Simulation summary

According to r2SCAN, the point defect Se_As in Sc4PAsSb2 (P2/m) (1 in 4) has a density of states within about 0.4 eV of the Fermi level of 0.210 states/eV per atom.

According to r2SCAN+D3(BJ), SbBrCl3 (P1) has a calculated widest gap near the Fermi level of 1.991 eV and a calculated gap between filled and empty levels of 1.701 eV.

At the r2SCANh+SOC level, GaAlNP (Cm) shows a calculated widest gap near the Fermi level of 0.925 eV and a calculated gap between filled and empty levels of 0.925 eV.

At the BEEF-vdW level, a neutral W vacancy in WB4 (P63/mmc) (40-atom cell) shows a density of states within about 0.4 eV of the Fermi level of 0.216 states/eV per atom.

According to HSE06, a neutral Ti-on-Al antisite in Ti2Pt2Cu2InAl (P-4m2) (32-atom cell) has a density of states within about 0.4 eV of the Fermi level of 0.231 states/eV per atom.

According to HSE06, the (010) face of TiV2WN2 (Imm2) (6.3 Å film) has a density of states within about 0.2 eV of the Fermi level of 0.470 states/eV per atom.

At the LDA level, the (010) face of MgZn4O5 (Immm) (6.4 Å film) (remark: doubtful: the cell isn't fully relaxed) shows an electron affinity of 4.1 eV. Experiment gives Zn0.8Mg0.2O (P63mc) an electron affinity of 3.7 eV (film, UPS and UV-vis Tauc gap).

According to r2SCAN+SOC, the (11-20) face of PtCu2 (P-3m1) (4.0 Å film) has a density of states within about 0.2 eV of the Fermi level of 0.616 states/eV per atom.

At the HISS level, a film, in (100) orientation, of BaAgCuSb2 (about 7 Å thick (on the ordered crystal's own axes), with Au for the outermost Cu) shows a density of states within about 0.2 eV of the Fermi level of 0.306 states/eV per atom.

According to MACE-MPA-0 (machine-learned potential), Zn4Ga6Al5In (C2/m) has a transverse speed of sound in a polycrystal of 1.135 km/s and an elastic Debye temperature of 147.9 K.

At the r2SCAN level, the (10-10) surface of Ge2Si (P-3m1) (6.8 Å film, hydrogen-capped) shows an electron affinity of 3.2 eV.

According to r2SCAN, Mo3Si4Ge2 (C2) has a volume of 14 Å³ per atom.